DFT results

BeZn3Te4 [P3m1, no. 156] was studied in r²SCAN, where its atomic volume equals 27 A^3/atom. Within r²SCAN+D3(BJ)-ATM, MgY2F8 [C2/m] (-1.5% uniaxial strain along [010]) is found to have an atomic volume of 13 A^3/atom. Ga7P3As3Sb [R3m, no. 160] was studied in SevenNet-l3i5 (machine-learned potential), where its atomic volume equals 23 A^3/atom. Within PET-OMAD-S (machine-learned potential), BaAg2SiSe4 [I-42m, no. 121] (+0.5% isotropic strain within the (001) plane) is found to have an atomic volume of 25 A^3/atom. Within PET-OMat-S (machine-learned potential), Na3La2AcTe6 [C2/m, no. 12] is found to have an atomic volume of 36 A^3/atom. monoclinic copper germanium sulfide (+1% isotropic strain within the (010) plane) was studied in r²SCAN, where its atomic volume equals 19 A^3/atom. Within vdW-DF2, Mg2RhAu4 [I4/mmm, no. 139] is found to have an atomic volume of 20 A^3/atom. As measured, TiBr3 (R-3) at ambient pressure has a volume of 28.21 Å³/atom (diffraction). beta-titanium tribromide (at p = 2 GPa) was studied in rVV10, where its atomic volume equals 26 A^3/atom.